Computed values

| Compound | Symmetry | System | observed | Theory | Remark | Result |
|---|---|---|---|---|---|---|
| Au₂CaMg₂ | I4/mmm | - | - | DFT-LDA | - | N(E) within ~0.2 eV of EF 0.451 states/eV per atom |
| BaAgAl3 | I4mm | on the lattice of BaAgGa3 | - | GGA-PBEsol | - | calculated E_gap 0.0 eV |
| Co₆GaSn₄Zn | P6/mmm | - | - | GGA-PBEsol | - | atomic volume 16 Å3/atom |
| Ir₄MgY | F-43m | - | - | GGA-PBEsol | without LO-TO splitting | highest optical phonon frequency at Γ 250 cm⁻¹ |
| Al₄YZn₃ | P4/mmm | - | - | DFT-LDA | - | atomic volume 17 Å3/atom |
| Al₂O₃ | R3m | -1.5% biaxial strain parallel to (0001) | unstrained Al2O3 (R-3c): volume 8.48 Å³/atom (diffraction) | vdW-DF3-opt2 | - | atomic volume 9 Å3/atom |
| CaCdO₂ | R-3m | - | - | PET-OMAD-S (machine-learned potential) | without LO-TO splitting | highest optical phonon frequency at Γ 442 cm⁻¹ |
| Ti6SeO5 | P-62m | +1% biaxial strain in the (10-10) plane | - | GFN1-xTB (tight binding) | - | atomic volume 12 Å3/atom |
| Br₆Cs₂Zr | P-3m1 | - | - | PET-OMAD-S (machine-learned potential) | - | B0 12 GPa |
| Al₂MgSe₄ | I-42m | - | - | DFT-LDA | doubtful | hole effective mass (harmonic mean over directions) 0.814 mₑ |
| Cu3Au-type CdPt₃ | - | - | - | GGA-PBEsol | without LO-TO splitting | highest optical phonon frequency at Γ 193 cm⁻¹ |
| ordered GaAs₀.₅Sb₀.₅ | P-4m2 | - | - | PET-OMAD-S+D3(BJ) (machine-learned potential) | - | lattice thermal conductivity (κxx + κyy + κzz)/3 at 300 K 15.71 W m⁻¹ K⁻¹; lattice thermal conductivity κ⊥ (normal to c) at 300 K 16.63 W m⁻¹ K⁻¹; κL along the c axis at 300 K 13.85 W m⁻¹ K⁻¹; κl,avg (300 K, no isotope scattering) 15.96 W m⁻¹ K⁻¹ |
| SrGeO3 | Pm-3m | at 10 GPa | SrGeO3 (cubic perovskite, Pm-3m) at ambient pressure: smallest direct gap 3.5 eV | HSE06 hybrid DFT | - | calculated direct band gap 3.483 eV |
| InGaAl3P5 | Imm2 | +0.5% biaxial strain in the (001) plane | - | GFN1-xTB (tight binding) | - | atomic volume 23 Å3/atom |
| Ge3Bi2SeTe5 | R3m | - | - | DFT-LDA | - | N(E) within ~0.4 eV of EF 0.274 states/eV per atom |
| Ru5IrNi3 | P31m | - | - | r2SCAN meta-GGA | - | atomic volume 13 Å3/atom |
| MoPtNi2 | I-4m2 | - | - | BEEF-vdW | - | E_form -0.2 eV per atom |
| ordered Mg₀.₂₅Cd₀.₂₅Zn₀.₅Se₀.₅S₀.₅ | C2 | - | - | r2SCAN meta-GGA | without LO-TO splitting | highest optical phonon frequency at Γ 354 cm⁻¹ |
| BGa₂InP₄ | R3m | +1% (0001) biaxial strain, out-of-plane dimension fixed | - | GGA-PBEsol | - | minimum optical phonon frequency ω_min at the Γ point (imaginary modes negative) 51.28 cm⁻¹ |
| ordered La₃NSe₁.₅S₀.₅ | C2 | - | - | r2SCAN meta-GGA | - | minimum optical phonon frequency ω_min at the Γ point (imaginary modes negative) 33.99 cm⁻¹ |
| C₂Hf | P6/mmm | - | - | DFT-LDA | - | E_form 0.7 eV per atom |
| Cl₃NaPb | Pm | - | - | mBJ | doubtful | conduction-band effective mass 1.10 mₑ |
| YBS3 | C2/m | +1.5% biaxial strain in the (001) plane | - | HSE06 hybrid DFT | - | atomic volume 18 Å3/atom |
| MgSSeSr | R3m | - | - | GGA-PBEsol | without LO-TO splitting | highest optical phonon frequency at Γ 265 cm⁻¹ |
| AsGa₂InSb₂ | Imm2 | - | - | PET-OMAD-S (machine-learned potential) | - | atomic volume 28 Å3/atom |
| AlRbSi | P-6m2 | - | - | GAM | - | Debye temperature derived from elastic moduli 316.7 K |
| P₆ReV₃W₂ | P-31m | - | - | r2SCAN meta-GGA | - | E_form -0.6 eV per atom |
| AuIRb₂ | P4/mmm | - | - | GGA-PBEsol | - | calculated direct band gap 2.266 eV |
| CuSn₂ | Fm-3m | same cell size and shape as IrSn₂ | - | GGA-PBEsol | - | minimum optical phonon frequency ω_min at the Γ point (imaginary modes negative) 123.3 cm⁻¹ |
| MgO₃Sn | P2₁/m | +3% (001) biaxial strain, out-of-plane dimension fixed | - | SOGGA11-X | - | calculated direct band gap 5.294 eV |
| PtS₃Si | C2/m | - | - | DFT-LDA | doubtful: it includes the strain energy of another functional's geometry | E_form -0.6 eV per atom |
| anti-CdI2-type OTi₂ | - | - | - | BEEF-vdW | - | minimum optical phonon frequency ω_min at the Γ point (imaginary modes negative) 157.5 cm⁻¹ |